First-principles data

Crystal  Symmetry  Case  experiment  Functional  WF [eV]
CoReTa$_{2}$  Fm$\bar{3}$m, no. 225  (331)-oriented surface  -  r2SCAN meta-GGA  4.2
Co3B  I4/mcm  (001) surface  -  r2SCAN meta-GGA  5.0
S$_{3}$Ta  P2$_{1}$/m, no. 11  (102)-oriented surface  -  r2SCAN+rVV10  5.6
Ni3P-type GeTa$_{3}$  -  (110)-oriented surface  -  r2SCAN meta-GGA  3.9
BiCY$_{3}$  Cmmm, no. 65  (130)-oriented surface  -  r2SCAN meta-GGA  2.8
MgRuRhIrGeSi  Pnma  (001) surface  -  r2SCAN meta-GGA  4.5
Cu$_{2}$ZnZr  Fm$\bar{3}$m, no. 225  (110)-oriented surface  -  r2SCAN meta-GGA  4.0
Ga$_{2}$PtZr  Cmcm, no. 63  (041)-oriented surface  -  r2SCAN meta-GGA  4.2
anti-CdCl2-type CY$_{2}$  -  (0001)-oriented surface  CY2 (R-3m): work function = 2.9 eV (polycrystal, photoelectron spectroscopy)  r2SCAN+rVV10  3.6
CsHf2Te3Se  P21/m  (001) surface  -  r2SCAN+rVV10  0.8
MgTaIrZn  F-43m  (100) surface  -  r2SCAN meta-GGA  3.6
Ti3NiSi3  C2/m  (10-1) surface, no spin  -  r2SCAN meta-GGA  3.8